DFT results

GaTi2N in P63/mmc / r2SCAN meta-GGA / volume per atom 12.9 Å3/atom
TiFeP in Pnma / r2SCAN meta-GGA / volume per atom 12.6 Å3/atom
Pb0.25Mn0.75Se in Fm-3m, random solid solution / r²SCAN+rVV10 / volume per atom 22.1 Å3/atom
MoO2(TeO3) in P21/c / r²SCAN+rVV10 / volume per atom 13.4 Å3/atom
Cd0.886Zn0.114Se in P63mc, random alloy / r²SCAN+rVV10 / volume per atom 27.6 Å3/atom
LaY0.75Pd0.25O3 in Pnma, random alloy / r2SCAN meta-GGA / volume per atom 14.7 Å3/atom
PbTe0.629S0.371 in Fm-3m, random alloy / r²SCAN+rVV10 / volume per atom 31.3 Å3/atom
SnPuBr6 in C2/m / r²SCAN+rVV10 / volume per atom 34.4 Å3/atom
D0c AlPt3 / r2SCAN meta-GGA / volume per atom 14.8 Å3/atom
PdSi0.5Sn0.5 in Pnma, random solid solution / r2SCAN meta-GGA / volume per atom 17.2 Å3/atom
Hf0.367Ti0.633S3 in P21/m, random solid solution / r²SCAN+rVV10 / volume per atom 19.3 Å3/atom
Ta7AlN8 in Fm-3m / r2SCAN meta-GGA / volume per atom 10.4 Å3/atom
Zn2TeSe in Cm / r²SCAN+rVV10 / volume per atom 25.2 Å3/atom
Pt2NiO6 in P-31m / r2SCAN meta-GGA / volume per atom 10.5 Å3/atom
BaAl2Ge1.5Si0.5 in I4/mmm, random solid solution / r2SCAN meta-GGA / volume per atom 23.6 Å3/atom
W0.75Cr0.25B in I41/amd, random solid solution / r2SCAN meta-GGA / volume per atom 9.9 Å3/atom
chalcopyrite CuBSe2 / r2SCAN meta-GGA / volume per atom 16.9 Å3/atom
Mg3Nb6O11 in P-3m1 / r2SCAN meta-GGA / volume per atom 11.8 Å3/atom; vs observed: volume = 11.80 Å³/atom (diffraction)
BaTe2F10 in C2/c / r²SCAN+rVV10 / volume per atom 14.7 Å3/atom
Ba3V0.5Nb1.5O8 in R-3m, random solid solution / r2SCAN meta-GGA / volume per atom 17.0 Å3/atom
Ti2Mo2C3 in C2/m / r2SCAN meta-GGA / volume per atom 11.3 Å3/atom
thortveitite-type Ca2As2O7 / r2SCAN meta-GGA / volume per atom 14.4 Å3/atom
α-SrSiO3 / r2SCAN meta-GGA / volume per atom 14.9 Å3/atom; vs observed: volume = 14.87 Å³/atom (293 K, diffraction)
nickeline (NiAs) in P63/mmc / r2SCAN meta-GGA / volume per atom 14.1 Å3/atom; vs observed: volume = 14.07 Å³/atom (diffraction)